Simulation summary

Zn2HfSnO6 (R3), biaxial ε∥ = +0.8%, (10-10) plane / PBE / calculated smallest direct gap 2.461 eV
BaPbTiSnO6 (P4_2/mmc) / HSE06 / calculated smallest direct gap 4.035 eV
TiSiO4 (titanium orthosilicate) (Cmmm) / optB88-vdW / calculated smallest direct gap 1.062 eV
Hf2SnSiO8 (I-4m2) / PBE / calculated smallest direct gap 3.357 eV
Zr3Sn3N8 (R-3m) / LDA / calculated smallest direct gap 1.702 eV
epsilon-indium sulfide / PBE0@PBE / calculated smallest direct gap 2.303 eV; vs expt.: In2S3 (β, I41/amd): smallest direct gap 2.03 eV (300 K, optical)
PbCd2S2Se (P3m1) / PBEsol / calculated smallest direct gap 1.293 eV
LuSiGeNbO8 (I-4m2) / HSE06+D3(BJ) / calculated smallest direct gap 4.865 eV
rock-salt magnesium oxide / GW (G₀W₀@PBE) / calculated smallest direct gap 7.225 eV; vs expt.: band gap 7.7 eV (direct, optical)
Ga2AlN3 (P3m1) / PBE / calculated smallest direct gap 2.186 eV; vs expt.: Ga2AlN3 (alloy, P63mc): band gap 4.09 eV (film, photoluminescence peak)
YN (yttrium nitride) (P6_3/mmc) / PBEsol / calculated smallest direct gap 0.860 eV; vs expt.: YN (Fm-3m): smallest direct gap 1.45 eV (powder, optical absorption edge)
rutile tin dioxide, biaxial ε∥ = +2%, (001) plane / PBEsol (remark: doubtful) / calculated smallest direct gap 0.841 eV; vs expt.: unstrained SnO2 (P42/mnm): band gap 3.6 eV (300 K, optical)